Sc2TaNbO8 in P2 / r2SCAN / average nearest-neighbor distance at the 6-coordinate Sc site: 2.124 Å
monoclinic Bi2O2Se3Sr2 in C2/m, #12, at 4 GPa / PBEsol / volume per atom: 22.3 A^3/atom [observed: Bi2O2Se3Sr2 (P21/c) at ambient pressure: volume 24.33 Å³/atom (295 K, diffraction)]
tetragonal Lu3Ni2Pd in P4/mmm, #123, +2% biaxial strain in the (100) plane / AM05 / DOS near E_F (about ±0.2 eV): 0.643 states/eV per atom
orthorhombic indium antimonide (InSb) in Pmna, #53, -1.5% uniaxial strain along [001] / r2SCAN / volume per atom: 28.0 A^3/atom [observed: unstrained InSb (F-43m): volume 33.98 Å³/atom (diffraction)]
orthorhombic ordered Mg0.5Hg0.5Te in Pmn21, #31 / TPSSh / calculated lowest direct bandgap: 1.289 eV
orthorhombic AgCo2NiRh2 in Amm2, #38 / BEEF-vdW / DOS near E_F (about ±0.2 eV): 1.165 states/eV per atom / spin polarization near E_F: -44.28 % / maximum spin magnetic moment on a single atom: 1.883 μ_B
tetragonal Bi4Sc5Te in I4/mmm, #139 / SevenNet-0 (machine-learned potential) / second-order elastic constant C44: 9.31 GPa / Poisson's ratio (Voigt–Reuss–Hill average): 0.364 / longitudinal wave velocity of the polycrystalline aggregate: 3.308 km/s / polycrystalline shear wave velocity: 1.528 km/s / elastic Debye temperature θ_D: 170.6 K
Heusler Co2MnSi in Fm-3m, #225, +2% biaxial strain in the (111) plane / MS-PBEl / magnetic moment per atom: 1.25 μB per atom [observed: unstrained Co2MnSi (Fm-3m): saturation moment per atom 1.27 μB]
CrFBr2 in Immm / TM / magnetic moment per atom: 0.75 μB per atom
HgInTeI in P3m1 / rVV10 / bulk modulus B_0: 23 GPa
orthorhombic ordered Nb0.5Ta0.5 in Cmmm, #65 / r2SCAN / density: 12.60 g/cm^3 / average nearest-neighbor distance: 2.857 Å / unit-cell edge length a: 3.304 Å / b-axis length: 4.662 Å / unit-cell edge length c: 4.686 Å / average nearest-neighbor distance at the 8-coordinate Ta site: 2.862 Å
rhombohedral Al4AsBN4 in R3m, #160, at 1 GPa / LDA / DOS near E_F (about ±0.2 eV): 0.087 states/eV per atom
hexagonal Nb2RuTi3 in P63/mmc, #194 / PET-OMat-S (machine-learned potential) / G_VRH: 72.72 GPa / Hill Young's modulus E_H: 189.3 GPa / second-order elastic constant C11: 246.1 GPa / second-order elastic constant C12: 87.31 GPa / second-order elastic constant C13: 117.6 GPa / second-order elastic constant C33: 311.5 GPa
NpH3 in P-3m1, +1.2% biaxial strain in the (0001) plane / MACE-MPA-0 (machine-learned potential) (remark: doubtful) / elastic strain energy: 2.029 meV/atom / average in-plane stress (tensile positive): 2.674 GPa
monoclinic C3NZr6 in C2, #5 / SOGGA / ΔE_f: -1.00 eV per atom
orthorhombic Al5MoNiTi in Pmm2, #25 / PBEsol / DOS near E_F (about ±0.2 eV): 0.585 states/eV per atom
tetragonal GaIr3La2Si4 in P-4m2, #115, at 3 GPa / SCAN / DOS near E_F (about ±0.2 eV): 0.596 states/eV per atom
Ti6In2O in P-3m1, started as P-3m1 / HSE06 / DOS near E_F (about ±0.2 eV): 0.506 states/eV per atom
hexagonal PdSiZr in P-62m, #189 / r2SCAN / DOS near E_F (about ±0.2 eV): 0.406 states/eV per atom
cubic copper(I) hexafluoroantimonate (CuSbF6) in Fm-3m, #225 / SCAN / DOS near E_F (about ±0.2 eV): 0.286 states/eV per atom / maximum spin magnetic moment on a single atom: 0.144 μ_B
hexagonal Al2Cu3W in P63/mmc, #194 / r2SCAN / volume per atom: 13.2 A^3/atom
Al4SiC4 in P63mc, at 3 GPa / PBEsol / electron effective mass m*: 0.32 mₑ
hexagonal Hg2U in P6/mmm, #191 / MACE-MPA-0 (machine-learned potential) / volume per atom: 23.1 A^3/atom [observed: volume 23.00 Å³/atom (diffraction)]
monoclinic chromium pentafluoride (CrF5) in C2/m, #12 / HSE06+D3(BJ) / maximum spin magnetic moment on a single atom: 1.049 μ_B